{"formula": "niobium hemicarbide", "sg": "No. 164", "xc": "PBE", "lowest optical phonon at the zone centre (negative if imaginary) [cm⁻¹]": 146.8}
{"formula": "YTlO3", "sg": "R32", "xc": "LDA", "remark": "without LO-TO splitting", "top optical phonon [cm-1]": 561}
{"formula": "PdSi4Ti2W", "sg": "No. 6", "xc": "PBE", "density of states within about 0.2 eV of the Fermi level [states/eV per atom]": 0.647}
{"formula": "zirconium(IV) oxide", "sg": "No. 137", "observed": "Poisson's ratio 0.31 (tetragonal, TZP ceramic); ZrO2 (phase not stated): longitudinal speed of sound 7020 m/s, or 7.02 km/s (ceramic, sample density 5.70 g/cm3), transverse speed of sound 3660 m/s, or 3.66 km/s (ceramic, sample density 5.70 g/cm3)", "xc": "PBEsol", "elastic constant C33 [GPa]": 311.5, "elastic constant C44 [GPa]": 34.18, "Poisson's ratio (Hill average)": 0.322, "longitudinal speed of sound in a polycrystal [km/s]": 6.905, "transverse speed of sound in a polycrystal [km/s]": 3.536, "elastic Debye temperature [K]": 528.7}
{"formula": "tellurium-I", "case": "-3% uniaxial strain along [1-100]", "observed": "unstrained Te (A8, P3121): density 6.23 g/cm³ (X-ray); unstrained Te (hexagonal, helical chains, P3121): a = 4.45, c = 5.95 Å (295 K)", "xc": "PBE+D3(BJ)", "lattice constant a [Å]": 4.224, "lattice constant c [Å]": 6.021, "density [g/cm³]": 6.701, "mean distance to the nearest neighbour [Å]": 2.918, "shortest distance from Te to its first shell of neighbours [Å]": 2.918, "longest distance from Te to its first shell of neighbours [Å]": 2.926}
{"formula": "O8Si3Sn", "sg": "No. 42", "xc": "PBE0@PBE", "theoretical band gap [eV]": 6.0}
{"formula": "GaInNSb", "sg": "No. 156", "xc": "PET-OMat-S (machine-learned potential)", "elastic constant C11 [GPa]": 76.37, "elastic constant C12 [GPa]": 38.27, "elastic constant C13 [GPa]": 16.32, "elastic constant C33 [GPa]": 98.57, "elastic constant C44 [GPa]": -1.71}
{"formula": "Fe8NiO16Zn3", "sg": "No. 25", "xc": "PBE+U", "volume [Å³/atom]": 11}
{"formula": "Mg2O6SiTi", "sg": "No. 146", "xc": "PBE+U", "remark": "doubtful", "hole mass (harmonic mean over directions) [m_e]": 1.711}
{"formula": "Br5CdCs3", "sg": "No. 140", "observed": "a = 9.563, c = 15.862 Å (diffraction)", "xc": "r2SCAN", "density [g/cm³]": 4.071, "mean distance to the nearest neighbour [Å]": 3.085, "lattice constant a [Å]": 9.635, "lattice constant c [Å]": 16.01, "mean distance from the Cd site to its 4 nearest neighbours [Å]": 2.603}
{"formula": "elpasolite caesium lithium yttrium chloride", "xc": "PBE", "lowest optical phonon at the zone centre (negative if imaginary) [cm⁻¹]": 40.38, "mean electronic relative permittivity": 2.875}
{"formula": "Fe2MnNi9", "sg": "No. 164", "case": "-0.75% biaxial strain in the (0001) plane", "xc": "r2SCAN", "density of states within about 0.4 eV of the Fermi level [states/eV per atom]": 0.540, "spin polarisation near the Fermi level [%]": -45.72, "largest spin moment on one atom [μB]": 3.574}